Simulation summary

HSE06 run on monoclinic Ag₃Mg₂O₂(AsO₄) (space group Cm) finished: calculated least direct gap = 2.52 eV, calculated band gap with spin-orbit coupling = 2.16 eV
r2SCAN run on monoclinic TiB₃O₆ (space group C2/c) finished: density = 3.33 g/cm³, energy above competing phases = 199 meV/atom, cohesive energy = 6.55 eV/atom
r2SCAN run on hexagonal Sc₂Ni₉Ir (space group P6̄m2) finished: shear modulus = 83 GPa, Young's modulus = 217 GPa
r2SCAN run on tetragonal Y₂Zn₄ThO₄S₅ (space group P4̄m2), (118) surface plane finished: surface energy = 0.8 J/m2
r2SCAN run on rhombohedral Co₃NiAs₁₂ (space group R3̄) finished: density = 6.75 g/cm³, energy above competing phases = 15 meV/atom, cohesive energy = 3.58 eV/atom, states at Fermi level = 0.29 per eV per atom
r2SCAN run on Pt3Sn (space group P-6m2) finished: volume = 16 Å³/atom; vs observed: Pt3Sn (Pm-3m): volume 16.00 Å³/atom (diffraction)
r2SCAN run on AlRhO3 (space group R3c) finished: calculated band gap = 2.1 eV
r2SCAN+rVV10 run on W3TeSe5 (space group Cmc21) finished: density = 9.18 g/cm³, cohesive energy = 5.09 eV/atom
r2SCAN+rVV10 run on cubic Rb₂LiGdH₆ (space group Fm3̄m) finished: net moment = 0.0 μB/atom
r2SCAN+rVV10 run on orthorhombic rubidium cadmium bromide (space group Pnma) finished: energy of formation = -1.5 eV/atom; vs observed: formation enthalpy -727 kJ/mol (by solution calorimetry)
r2SCAN run on tetragonal Ti₇Ta₅Pd₁₆ (space group P4/mmm) finished: energy of formation = -0.5 eV/atom
r2SCAN+rVV10 run on Ac3GaN4 (space group Pnma) finished: density = 9.62 g/cm³, energy above competing phases = 137 meV/atom, cohesive energy = 5.34 eV/atom
HSE06 run on tetragonal strontium sulfate (space group I4₁/amd) finished: calculated band gap = 7.6 eV
r2SCAN run on monoclinic Ba₈V₁₅ReO₄₀(SeO₃)₈ (space group Pm) finished: energy of formation = -2.3 eV/atom
HSE06 run on tetragonal copper(I) perrhenate (space group I4̄) finished: calculated band gap = 2.7 eV
r2SCAN run on tetragonal calcium diazenide (space group I4/mmm) finished: shear modulus = 33 GPa, Young's modulus = 89 GPa
r2SCAN run on Al4SiC4 (space group P63mc), (10-10) surface finished: surface energy = 1.6 J/m2
r2SCAN+rVV10 run on monoclinic MnTiF₈ (space group C2/m) finished: energy of formation = -3.1 eV/atom
r2SCAN+rVV10 run on triclinic AgHgI₂ (space group P1̄), (102) surface plane finished: surface energy = 0.2 J/m2
r2SCAN run on cubic Y₆Mg₂₃ (space group Fm3̄m), interstitial H finished: binding energy of one added H atom = 0.85 eV, volume that one added H atom takes up = 0.5 Å³, change of the cell's net moment with one H atom added = 0.00 μB
r2SCAN+D4 run on monoclinic LaSb₃S₆ (space group P2₁/m) finished: energy of formation = -0.9 eV/atom
r2SCAN run on LaLuO3 (space group R-3), (02-21) surface finished: surface energy = 0.9 J/m2
PBEsol run on trigonal Hf₃HgB₄Bi (space group P3m1) finished: bulk modulus = 129 GPa
HSE06, as a correction to r2SCAN+rVV10 run on GaClF2 (space group C2/m), (100) surface finished: ionisation energy by HSE06 = 9.13 eV, electron affinity by HSE06 at the most stable face = 3.58 eV
the study of a defect (r2SCAN, against HSE06's band edges) run on tetragonal AgHg₂AlTe₄ (space group I4̄2m), interstitial H finished: defect's formation energy in mid-gap, under the growth that favours it = 1.40 eV
r2SCAN run on L21 LaAg₂In finished: bulk modulus = 72 GPa
r2SCAN run on tetragonal strontium cyanamide (space group I4/mcm), (101) surface plane finished: surface energy = 0.8 J/m2
r2SCAN run on tetragonal Na₃AuO₃ (space group P4₂/mnm), (111) surface plane (remark: may be polar) finished: surface energy = 0.8 J/m2
r2SCAN run on tetragonal Pt₂Ge (space group I4/mmm) finished: density = 15.42 g/cm³, energy above competing phases = -33 meV/atom, cohesive energy = 5.51 eV/atom, states at Fermi level = 0.25 per eV per atom
r2SCAN run on FeCo3Ga4 (space group Im-3m), (321) surface finished: surface energy = 1.8 J/m2
r2SCAN run on Ce3HfO8 (space group C2/c) finished: volume = 13 Å³/atom
r2SCAN run on K2CaTaAs3 (space group Pnma) finished: volume = 31 Å³/atom